Calculated properties

(11-20)-oriented trigonal Mn2SSe surface (space group P3m1, No. 156), 6.0 Å slab by PBEsol (remark: not the ground state) -> largest spin moment on one atom 3.887 μB
monoclinic MnP2SnS6 (space group C2, No. 5), two-dimensional crystal, 1L by LDA -> largest spin moment on one atom 4.062 μB, hole mass (harmonic mean over directions) 0.715 m_e
MnZnOTe (space group P3m1), (11-20) surface, 3.9 Å film by LDA+U -> largest spin moment on one atom 4.466 μB
orthorhombic chromium sulfur bromide (CrSBr) (space group Pmmn, No. 59) by PBE+rVV10L+U -> largest spin moment on one atom 3.094 μB; vs expt.: ordered moment = 3.09 μB (for Cr, at 1.8 K, by neutron diffraction, on a powder)